PET-OMAD-S (machine-learned potential) gives SrZnInAl$_{2}$ (Imm2) a volume per atom of 22.1 Å³/atom. HSE06 hybrid DFT gives Mo$_{2}$C (dimolybdenum carbide) (P$\bar{3}$m1) (remark: without LO-TO splitting) a highest phonon wavenumber at q = 0 (without LO–TO splitting) of 631 1/cm. r²SCAN+rVV10 gives Fr$_{2}$Mn$_{2}$Br$_{5}$Cl (Amm2) (remark: not the ground state) a magnetic moment per atom of 1.00 μB/atom. DFT (PBEsol) predicts that CdPb$_{4}$Te$_{5}$ (I4/mmm) has a calculated lowest direct bandgap of 0.839 eV. DFT (PBEsol) predicts that TlSe-type InGaTe2 (I4/mcm) (+1% biaxial strain in the (110) plane) has a total energy per atom referenced to zero strain of 1.173 meV per atom and an average in-plane normal stress (+ tensile, − compressive) of 0.645 GPa. HSE06+D3 gives LaHBrI (R3m) (at 1 GPa) (remark: without LO-TO splitting) a highest phonon wavenumber at q = 0 (without LO–TO splitting) of 988 1/cm. rVV10 gives TaMo2S5Se (P3m1) a stiffness matrix element C33 of 54.16 GPa, a stiffness matrix element C44 of 13.69 GPa and a ν$_{VRH}$ of 0.253. SOGGA predicts that Hg$_{3}$BeSeTe$_{3}$ (Pmm2) has a bulk modulus B$_{0}$ of 49 GPa. In experiments on unstrained BeO (wurtzite, P63mc), the band gap is 10.6 eV. DD-PBE0 gives BeO (beryllium oxide) (P4$_{2}$/mnm) (+2.4% equibiaxial strain in (001), other strain components zero) a calculated E$_{gap}$ of 10.21 eV. LAK predicts that Hf$_{5}$Pt$_{3}$ (P$\bar{4}$m2) has a near-Fermi-level density of states (DOS, window half-width ≈ 0.2 eV) of 0.644 states/eV per atom. MACE-MPA-0 (machine-learned potential) gives MgTiZn2 (Fm-3m) a bulk modulus B$_{0}$ of 77 GPa. DFT-LDA gives Mn3InC (Pm-3m) a near-Fermi-level density of states (DOS, window half-width ≈ 0.4 eV) of 1.133 states/eV per atom, a DOS spin polarization near E$_{F}$ of -31.38 % and a largest local magnetic moment (spin contribution) of 2.126 μB.